crystal  space group  system  method  remark  calculated lowest direct band-gap energy E_dir [eV]  expt.
ordered InAs₀.₅Sb₀.₅  P3m1  (112̄0) surface plane, 4.5 Å thick film  HSE  -  2.192  InAs0.5Sb0.5 (alloy, zinc blende, F-43m): band gap = 0.11 eV (film, 5 K, magneto-infrared transmission)
CuSi₂N₃  Cmc2₁  (110) surface plane, 9.5 Å thick film  GGA-PBEsol  -  2.188  -
LiBiO3  R-3c  (11-20) surface, 5.4 Å film  GGA-PBEsol  -  0.500  bulk LiBiO3 (Pccn): optical gap = 1.63 eV (diffuse reflectance)
CuLiS  P4₂/mmc  (101) surface plane, 6.4 Å thick film  GGA-PBEsol  -  0.884  -
PbCdSeTe  P3m1  (112̄0) surface plane, 4.6 Å thick film  HSEsol  -  2.846  -
zinc tungstate (ZnWO₄)  C2/c  ultrathin sheet, 2L  r2SCAN0  -  5.952  -
KO₃Br  R3m  (112̄0) surface plane, 9.1 Å thick film  HSE  -  5.904  -
FeTeS  P21/c  (010) surface, 11.8 Å film  BLYP  doubtful: the gap is so narrow that the bands may be crossed or inverted  0.026  -
R8 silicon  R3̄  (112̄0) surface plane, H-terminated 7.0 Å slab  HSE  -  2.102  bulk Si (phase not stated): smallest direct gap = 3.4 eV (4.2 K, at the Γ point)
SnSiO4  P-421m  (100) surface, 4.4 Å film  HSE06@PBE  -  4.610  -
MgZnPI  P3m1  (11-20) surface, 8.5 Å film  r²SCAN  -  2.142  -
ordered SrCaSi₀.₅Ge₀.₅  Pmn2₁  (100) surface plane, 7.4 Å thick film  DFT-LDA  doubtful: the gap is so narrow that the bands may be crossed or inverted  0.076  -